Y2Zr2O7 (yttrium zirconate) (C2/m) | DFT (r2SCAN) | a: 6.941 angstrom | unit-cell edge length b: 9.440 angstrom | cell length c: 5.564 angstrom | crystallographic density D_x: 4.367 g/cc | mean nearest-neighbour (NN) spacing: 2.026 angstrom | conventional-cell β: 99.83 deg
SrCaHf2N4 (P4mm), ε_biax = -0.8% in the (001) plane | r2SCAN+D3(BJ) | cell volume per atom: 15.9 Å3/atom
Sc2AgCu (Cmcm) | DFT-PBEsol | frequency of the lowest Γ-point optical mode (negative values denote imaginary frequencies): 35.21 cm^-1 | dimensionless electron–phonon coupling λ_el-ph: 0.400 | electronic MFP λ_e (T = 300 K): 4.464 nm
CaLaPtCu (P3m1) | optPBE-vdW | cell volume per atom: 25.8 Å3/atom
LaYAuPd (F-43m) | DFT-PBEsol | frequency of the lowest Γ-point optical mode (negative values denote imaginary frequencies): 35.94 cm^-1
MoMnFeAl (P4mm), ε_biax = +3.6% in the (100) plane | DFT (LDA) | near-Fermi-level density of states (DOS, window half-width ≈ 0.2 eV): 0.489 states/eV per atom | average Fermi velocity: 2.607 10⁵ m/s | total energy per atom referenced to zero strain: 39.73 meV per atom | half-trace of the in-plane stress tensor (compression negative): 14.35 GPa
Zr3Ir2CuAl3 (P-62m) | PET-MAD-S 1.6 (machine-learned potential) | bulk elastic modulus: 142 GPa
Sr3NF3 (P21/m) | DFT-PBEsol (remark: without LO-TO splitting) | top zone-centre optical mode: 432 cm^-1
CoAg3C6As6 (P-31m) | DFT-PBEsol (remark: without LO-TO splitting) | top zone-centre optical mode: 1104 cm^-1
CsLiTiF6 (P312) | SevenNet-0 (machine-learned potential) | cell volume per atom: 17.9 Å3/atom [measured: CsLiTiF6 (Pbcn): volume 15.73 Å³/atom (295 K, diffraction)]
BaYAgSe3 (Cmcm) | PET-MAD-S 1.6+D3(BJ) (machine-learned potential) | formation energy from the elements: -1.84 eV per atom
IrRh3 (P-6m2) | DFT (r2SCAN) | cell volume per atom: 13.9 Å3/atom
HgAlAsSe (R3m) | MVS | electron effective mass: 0.14 m₀
Na5Ga2 (R-3m) | DFT-PBEsol | near-Fermi-level density of states (DOS, window half-width ≈ 0.2 eV): 0.487 states/eV per atom | isotropic shear modulus μ (Hill approximation): 5.68 GPa | E_VRH: 15.19 GPa | elastic modulus C11: 32.15 GPa | elastic modulus C12: 8.94 GPa | elastic modulus C13: 4.69 GPa
GeSiC2 (P-4m2), under 8 GPa | DFT (r2SCAN) | cell volume per atom: 10.7 Å3/atom
Rb2SiH6 (Fm-3m) | DFT (r2SCAN) | directionally averaged hole effective mass (harmonic mean): 1.476 m₀ | highest zone-center phonon frequency of the computed cell: 1810 cm^-1
C2BiO3 (C2/m) | HSE06+D3 | cell volume per atom: 14.3 Å3/atom
ZrHfN2 (P-6m2) | DFT (r2SCAN) (remark: doubtful) | average Fermi velocity: 4.810 10⁵ m/s
rhombohedral Al4C3 (R-3m), +3% uniaxial strain along [11-20] | hybrid DFT (HSE06) | computed direct band gap: 2.848 eV
W3Ti (Ama2) | hybrid DFT (HSE06) (remark: doubtful: it includes the strain energy of another functional's geometry) | formation energy from the elements: 0.11 eV per atom
ZrPtGa5 (P4/mmm) | DFT-PBEsol | elastic modulus C33: 191.0 GPa | elastic modulus C44: 37.29 GPa | Poisson's ratio (Voigt–Reuss–Hill average): 0.342 | longitudinal acoustic velocity (polycrystalline average): 4.383 km s⁻¹ | S-wave velocity of the polycrystalline material: 2.150 km s⁻¹ | elastic-constant Debye temperature T_D: 279.1 K
AgInGa4Te4Se4 (P-42m) | optB88-vdW | cell volume per atom: 29.1 Å3/atom
beta-tellurium trioxide, ε_biax = -4.5% in the (11-20) plane | DFT (r2SCAN) | a: 4.799 angstrom | cell length c: 12.49 angstrom | crystallographic density D_x: 6.817 g/cc | mean nearest-neighbour (NN) spacing: 1.887 angstrom | shortest O–neighbor distance in the first coordination shell: 1.875 angstrom | maximum first-shell O–neighbour separation r_max: 1.915 angstrom [measured: unstrained TeO3 (R-3c): a = 4.9, c = 13.02 Å (powder X-ray diffraction), density 5.07 g/cm³]
ErPtSb (F-43m) | DFT (r2SCAN) | near-Fermi-level density of states (DOS, window half-width ≈ 0.2 eV): 2.213 states/eV per atom | average Fermi velocity: 0.268 10⁵ m/s | DOS spin polarization near E_F: -98.07 % | highest spin moment of any atom: 2.946 μB